DFT results

Compound	Space group	Functional	Calculated bandgap energy [eV]	experiment
tetragonal Tl$_{2}$InGaTe$_{4}$	I$\bar{4}$2m	HSE06 hybrid DFT	0.9	Tl2InGaTe4 (alloy, I4/mcm): band gap = 0.88 eV (photocurrent spectrum)
hexagonal IrTeCl	P6$_{3}$mc	HSE06 hybrid DFT	2.2	-
Na3LaMn3O3(AsO4)3	P63/m	r²SCAN+U	1.6	-
rhombohedral Ag$_{2}$BiSbSe$_{4}$	R$\bar{3}$m	r²SCAN+rVV10	0.1	-
SrLaScO4	Cmc21	r2SCAN meta-GGA	4.2	-
rhombohedral Mg$_{7}$Sn$_{2}$Te$_{3}$	R3m	HSE06 hybrid DFT	0.6	-
cubic tungsten(VI) oxide	Pm$\bar{3}$m	DFT (PBE)	0.6	WO3 (P21/c): band gap = 2.7 eV (n-type)
triclinic AlH$_{3}$TeO$_{6}$	P1	r²SCAN+rVV10	3.9	-
rhombohedral ZnNi$_{2}$TeO$_{6}$	R3	HSE06 hybrid DFT	3.0	-
orthorhombic Li$_{7}$N$_{2}$Cl	Cmcm	HSE06 hybrid DFT	3.0	-
tetragonal Sr$_{5}$Mn$_{5}$O$_{13}$	P4/m	r²SCAN+U	1.0	-
tetragonal silver selenide	P42$_{1}$2	HSE06 hybrid DFT	0.7	Ag2Se (phase not stated): band gap = 0.15 eV (298 K, direct)
tetragonal Th$_{2}$O$_{2}$NH	P$\bar{4}$m2	HSE06 hybrid DFT	3.5	-
monoclinic CaFeO$_{2}$Cl	C2/m	r²SCAN+U	2.7	-
trigonal Ra$_{2}$LaBiO$_{6}$	P$\bar{3}$m1	r²SCANh	3.0	-
monoclinic indium sulfide bromide	P2$_{1}$/c	GW (G0W0@r²SCAN)	3.7	-
AgNiCrF6	R3	DFT (PBE)	0.9	-
monoclinic Cs$_{5}$Sc$_{2}$Ga$_{3}$S$_{10}$	C2/c	HSE06 hybrid DFT	4.0	-
monoclinic Mg$_{3}$As$_{2}$Cl$_{12}$	Cm	HSE06 hybrid DFT	5.1	-
CsLuCdTe3	Cmcm	DFT (PBE)	1.5	-
monoclinic LaAcCu$_{2}$Te$_{4}$	C2/m	HSEsol	0.5	-
TaCl4	C2/m	HSE06 hybrid DFT	2.2	-
monoclinic sodium hafnate	C2/m	HSE06 hybrid DFT	6.3	-
rhombohedral NaBiSe$_{2}$	R$\bar{3}$m	r²SCAN+rVV10	1.4	-
trigonal Ba$_{2}$SbAs	P31m	HSE06 hybrid DFT	0.8	-
tetragonal Na$_{5}$LiBi$_{2}$	P$\bar{4}$m2	r²SCAN+rVV10	0.4	-
tetragonal Ta$_{4}$GeTe$_{2}$	I4/mmm	DFT (PBE)	0.0	-
CoMn3S4	Pm	r2SCAN meta-GGA	0.8	-
tetragonal Cu$_{2}$Cd$_{3}$Se$_{4}$	P$\bar{4}$m2	HSE06 hybrid DFT	0.3	-
orthorhombic Rb$_{5}$I$_{3}$BrCl	Imm2	r²SCAN+rVV10	4.4	-
AgCl	Pm-3m	HSE06 hybrid DFT	2.0	AgCl (Fm-3m): band gap = 3.0 eV
orthorhombic EuRhIn	Pnma	r2SCAN meta-GGA	0.0	band gap = 0 eV (metallic, no gap)